zinc-blende aluminum antimonide | PBE+D3 | formation energy -0.1 eV/atom [experiment: formation enthalpy -50.4 kJ/mol, or -0.261 eV/atom (zincblende, 298.15 K)]
TlPbI3 in Cmcm | r2SCAN | formation energy -0.8 eV/atom
ilmenite-type sodium bismuthate(V) | r2SCAN+rVV10, corrected for spin-orbit coupling | formation energy -1.2 eV/atom
Li2In2SiSe6 in Cc, no. 9 | HSE06+D3 | formation energy -0.9 eV/atom
m-lanthanum vanadate | HSE06 | formation energy -3.1 eV/atom
cadmium tetraphosphide in P21/c, no. 14 | AM05 | formation energy -0.1 eV/atom
orthorhombic perovskite neodymium scandate | SCAN | formation energy -3.8 eV/atom
1T-TiSe2 in P-3m1 | r2SCAN-L | formation energy -1.2 eV/atom
D019 yttrium trialuminide in P63/mmc, no. 194 | HSE06+D3 | formation energy -0.5 eV/atom [experiment: formation enthalpy -185.6 kJ/mol, or -0.4809 eV/atom (Calvet calorimetry)]
monoclinic molybdenum dioxide in P21/c, no. 14 | rVV10 | formation energy -2.1 eV/atom [experiment: formation enthalpy -588.9 kJ/mol (298 K)]
Na2B8O13 in P21/c | RPBE (remark: it relaxed far from the starting structure) | formation energy -2.3 eV/atom [experiment: formation enthalpy -5902.8 kJ/mol (298 K)]
C15 HfV2 in Fd-3m, no. 227 | PBE+D3 | formation energy 0.1 eV/atom
RhSn2 in I4/mcm, no. 140 | BEEF-vdW | formation energy -0.4 eV/atom
orthorhombic gadolinium aluminate | vdW-DF2 | formation energy -3.6 eV/atom [experiment: formation enthalpy -1785 kJ/mol (perovskite, 298 K)]
iridium dioxide in P42/mnm, no. 136 | PET-OMATPES (a learned potential that was trained on r2SCAN), at its own relaxed structure and not DFT's | formation energy -0.9 eV/atom [experiment: formation enthalpy -241.5 kJ/mol, or -0.8343 eV/atom (298 K)]
Mn2ZnAs2 in P-3m1 | MS2 | formation energy -0.1 eV/atom
KInSe2 in C2/c, no. 15 | optB86b-vdW | formation energy -0.9 eV/atom
gamma-silver(I) tungstate | HSE06 | formation energy -1.3 eV/atom [experiment: Ag2WO4 (phase not stated): formation enthalpy -221.2 kcal/mol, or -1.37 eV/atom (298 K)]
potassium metasilicate in P21/c, no. 14 | HSEsol | formation energy -2.5 eV/atom [experiment: K2SiO3 (phase not stated): formation enthalpy -372.5 kcal/mol, or -2.6922 eV/atom (298 K, crystalline, from the elements)]
Sb2O5 in C2/c | BLYP | formation energy -1.1 eV/atom [experiment: formation enthalpy -971.9 kJ/mol (298 K)]
senarmontite (antimony(III) oxide) | BLYP | formation energy -1.3 eV/atom [experiment: formation enthalpy -708.8 kJ/mol, or -1.469 eV/atom (cubic, 298 K)]
half-Heusler LuPtBi in F-43m, no. 216 | BEEF-vdW | formation energy -0.9 eV/atom
Na2SrGeS4 in R3c | r2SCAN+rVV10 | formation energy -1.4 eV/atom
orthorhombic BWO in Pca21, no. 29 | HSE06 | formation energy -1.6 eV/atom [experiment: formation enthalpy -1441 kJ/mol (oxide-melt solution calorimetry)]